TiPBr in P-6m2, hexagonal, +1.5% biaxial strain parallel to (0001) | DFT (LDA) (remark: without LO-TO splitting) | maximum zone-center phonon frequency (no LO-TO splitting) 438 cm-1
Cu2WS4, 2D form, uniaxially strained in-plane by +1%, normal to a shortest lattice vector | DFT-PBEsol (remark: without LO-TO splitting) | maximum zone-center phonon frequency (no LO-TO splitting) 452 cm-1
Cs2AgBiCl6 double perovskite | DFT-PBE (remark: without LO-TO splitting) | maximum zone-center phonon frequency (no LO-TO splitting) 255 cm-1 [experimental value: highest zone-centre phonon 280 cm⁻¹ (single crystal, Raman spectroscopy at 532 nm)]
Ga7N3As3P in R3m, rhombohedral | MACE-MPA-0 (machine-learned potential) (remark: without LO-TO splitting) | maximum zone-center phonon frequency (no LO-TO splitting) 473 cm-1
K2CaTiO4 in Pmm2, orthorhombic | MACE-MPA-0 (machine-learned potential) (remark: without LO-TO splitting) | maximum zone-center phonon frequency (no LO-TO splitting) 573 cm-1
InGaSe2 in P-3m1, -1.2% biaxial strain in the (0001) plane | PBE+D3(BJ) (remark: without LO-TO splitting) | maximum zone-center phonon frequency (no LO-TO splitting) 269 cm-1
RuCoNiGe6 in P3m1, trigonal | SevenNet-l3i5 (machine-learned potential) (remark: without LO-TO splitting) | maximum zone-center phonon frequency (no LO-TO splitting) 256 cm-1
Ba2ZrTiO6 in Fm-3m, cubic, uniaxial [110] strain of +1% | DFT-PBEsol (remark: without LO-TO splitting) | maximum zone-center phonon frequency (no LO-TO splitting) 773 cm-1